According to DFT-PBE, PbWO5 (space group Pc) has a calculated smallest direct gap of 0.920 eV.
According to r2SCAN+rVV10, AlB3N4 (space group Imm2) has a lattice constant a of 2.633 Å, a lattice constant b of 12.78 Å, a lattice constant c of 4.692 Å, a density of 2.429 g/cm³ and a mean distance to the nearest neighbour of 1.496 Å.
According to DFT (LDA), a 2D form of Ga2Sb2SeS2Te3 (remark: doubtful) has a density of states at the Fermi level of 0.415 states/eV per atom.
According to DFT (LDA), MgZnO2 (space group P-4m2) (+1% biaxial strain in the (001) plane) has a volume of 11.6 Å³ per atom.
At the DFT-PBEsol level, GaAlNAs (space group #156) (-1.6% biaxial strain in the (0001) plane) shows a volume of 15.7 Å³ per atom.
According to DFT-r2SCAN, SnGePbSiO8 (space group #44) has a volume of 10.7 Å³ per atom.
According to MACE-MPA-0 (machine-learned potential), Pt2GeSi (space group Pmc21) (-1.5% biaxial strain in the (001) plane) has a volume of 15.8 Å³ per atom.
According to DFT-PBEsol, Ti4WC5 (space group #166) has a density of states within about 0.2 eV of the Fermi level of 0.248 states/eV per atom.
At the DFT-PBEsol level, a sheet of In4Ga2Se5S (+1.5% biaxial strain in its plane) (remark: doubtful) shows an ionization potential of 5.92 eV.
According to AM05, Na2TaNbO6 (space group #146) (+0.75% biaxial strain in the (0001) plane) (remark: doubtful: the k-points may have missed a band edge, or a crossing of bands) has a mean electron mass of 2.89 electron masses.
According to MACE-MPA-0 (machine-learned potential), Ca3SiSe (space group #156) has an energy of formation of -0.84 eV per atom.
According to DFT-PBEsol, a 2D form of SnO2 has an ionization potential of 8.40 eV.
At the RPBE level, half-Heusler ScAuSn (+1.5% uniaxial strain along [001]) shows a volume of 23.7 Å³ per atom. Experimentally, unstrained ScAuSn (F-43m) has a volume of 22.04 Å³/atom (diffraction).
According to PBE0@PBE, Mg2LaTe3F (space group #187) (+2.4% biaxial strain in the (0001) plane, other dimensions held) has a calculated smallest direct gap of 3.334 eV.
According to WC, InGaAlAs3 (space group #156) (remark: doubtful: it includes the strain energy of another functional's geometry) has an energy of formation of -0.29 eV per atom.
At the PBEsol+SOC level, a 2D form of TiBr2 (+1.2% uniaxial strain along a shortest lattice vector) shows an electron affinity of 4.17 eV.
At the DFT-PBE level, SiGa (space group F-43m) shows an energy of formation of 0.34 eV per atom.
According to DFT (LDA), ZnSnN2 (space group #160) (+2% biaxial strain in the (0001) plane, other dimensions held) has an energy relative to the unstrained cell of 11.91 meV/atom and a mean in-plane stress, positive in tension of 7.025 GPa.
According to DFT-PBEsol, VSi (space group #38) (-1% uniaxial strain along [001]) has a volume of 12.8 Å³ per atom.
At the DFT-PBE level, Ag4SSe (space group #38) shows a bulk modulus of 24 GPa.
According to DFT-PBEsol, a sheet of MoTiSe3Te has a mean distance to the nearest neighbour of 2.551 Å, a height between the outermost atoms of 3.489 Å, a lattice constant a of 3.404 Å, a lattice constant b of 5.861 Å and a mean distance from the Mo site to its 6 nearest neighbours of 2.603 Å.
At the PW91 level, cubic perovskite PbSnO3 (space group Pm-3m) shows a shear modulus (Hill average) of 77.39 GPa, a Young's modulus (Hill average) of 195.7 GPa, an elastic constant C11 of 260.6 GPa, an elastic constant C12 of 77.39 GPa and an elastic constant C44 of 69.14 GPa.
At the DFT-PBE level, WMoCo6 (space group #187) (+1.6% biaxial strain in the (11-20) plane, other dimensions held) shows a net moment of 0.24 μB per atom.
According to rev-vdW-DF2, SnZnS2 (space group #160) (-2.4% biaxial strain in the (0001) plane) (remark: doubtful) has a lattice constant c of 23.64 Å and a strain normal to the (0001) plane of 1.701 %.